Simulation summary

crystal, symmetry, observed, functional, result
NaPbIn2I6, R3, -, r2SCAN+rVV10, "number of electrons in occupied 6s states per Pb atom 2.0; lead 6s band centre (filled states only, Fermi level at zero) -8.25 eV; number of electrons in occupied 6p states per Pb atom 1.6; number of electrons in occupied 5s states per In atom 1.7; indium 5s band centre (filled states only, Fermi level at zero) -3.71 eV; number of electrons in occupied 5p states per In atom 1.3"
HoAl3, Pm-3m, HoAl3 (R-3m): volume = 18.98 Å³/atom (diffraction), r2SCAN meta-GGA, volume per atom 18.8 A^3/atom
TaRu2Au, P4/mmm, -, r2SCAN meta-GGA, free-carrier plasma energy without interband screening 5.25 eV; minimum unscreened ħω_p over polarizations 4.51 eV; lowest plasmon frequency 13.87 eV; αs (opaque sample) 39 %; VLT (10 nm film) 9 %; hyperbolic window width 0.00 eV
BaLa2Te4, Pnma, -, r2SCAN + spin-orbit coupling, spin-splitting energy ΔE (VB) 0.00 meV; valence-band spin-splitting coefficient α 0.00 eV Å; spin splitting of the conduction band 0.00 meV; CB spin-splitting coefficient α 0.00 eV Å